DFT results

- RbF (P63/mmc), spin polarization neglected: r²SCAN volume 22.2 A^3/atom; vs experimental value: RbF (Fm-3m): volume = 22.43 Å³/atom (diffraction)
- MgCdAs4 (P2221): r²SCAN hydrogenic acceptor binding energy 19.9 meV, acceptor Bohr radius 25.0 Å, shallow-donor binding energy in the hydrogenic effective-mass approximation 13.9 meV, effective Bohr radius of a hydrogenic donor 35.9 Å, effective static dielectric constant seen by a point charge 14.4
- LiMg2Al2PTe4 (P21): a learned potential, harmonic, on a structure that the potential relaxed and DFT didn't lowest zone-center optical phonon frequency (MLIP, imaginary shown as negative) 45 cm-1, highest Γ-point phonon frequency without LO-TO splitting (machine-learning potential) 436 cm-1, MLIP-predicted frequency of the softest cell-doubling mode (negative for an unstable mode) 30 cm-1, wavenumber of the largest imaginary mode from a machine-learned force field (written as negative, 0 if absent) 0 cm-1, phonon ω_max (MLIP) 452 cm-1, ⟨ω_ph⟩ (ML potential) 205 cm-1
- Bi(OH)2F (P21/m): r2SCAN+D4 net magnetic moment μ 0.00 μB per atom
- AgAl5Te2Se6 (C2): HSE calculated energy band gap 2.09 eV
- Ca8W7TeO32 (P-4), neutral oxygen vacancy, O-rich limit: r²SCAN energy of formation 1.31 eV
- Hg2GeSiP4 (I-42m): r2SCAN+rVV10 volume 21.6 A^3/atom
- MnIr2 (Cm): r²SCAN heat of formation -0.28 eV/atom
- double perovskite Ba2MgMoO6: r2SCAN+rVV10 net magnetic moment μ 0.00 μB per atom
- Co18Ni14IrCu7 (R3m): r²SCAN density ρ 9.64 g cm⁻³, formation energy ΔE_cp relative to the most competing phases 26 meV atom⁻¹, cohesive energy E_c 4.61 eV/atom, electronic DOS g(E_F) 0.70 per eV per atom
- Na2Ba(O2)(SO4) (Cmc21): r2SCAN+rVV10 STH binding energy 1.09 eV, energy of the self-trapped hole level above the valence band maximum 2.47 eV
- IrPt8Zn2Al (P4/mmm): r²SCAN volume 14.7 A^3/atom
- Mg5CdO6 (C2/m), neutral oxygen vacancy, O-rich limit: r²SCAN energy of formation 5.77 eV
- SnTe (P63mc): a fit to the RPA's screening (on r2SCAN's bands) range-separation parameter μ 1.05 Å⁻¹
- In2SiSe3 (P-1): r2SCAN+rVV10 heat of formation -0.43 eV/atom
- NiPt2Be3(10-13) (P-3m1): r²SCAN γ_surf 2.09 J m-2
- CaPm31N31S (P-1): r²SCAN volume 16.8 A^3/atom
- Li3Sr2Bi (R-3m): r2SCAN+rVV10 net magnetic moment μ 0.00 μB per atom
- half-Heusler TiPtGe(110) (F-43m), slab: large: the study of adsorption in HSE06 (starting from r2SCAN+rVV10's structures) (remark: at this coverage) E_ads of CO (HSE06) -1.65 eV
- BiTeOF7 (P-1): HSE heat of formation -2.04 eV/atom
- BeCrO4(100) (I-4): r2SCAN+rVV10 IE (semilocal DFT) 9.17 eV, semi-local DFT electron affinity (EA) 6.23 eV
- Ni3Sn-type MoRh3: r²SCAN bulk elastic modulus 297 GPa
- α-Li5AlO4: r²SCAN net magnetic moment μ 0.00 μB per atom
- Hf3ZnC2 (P63/mmc): r²SCAN net magnetic moment μ 0.00 μB per atom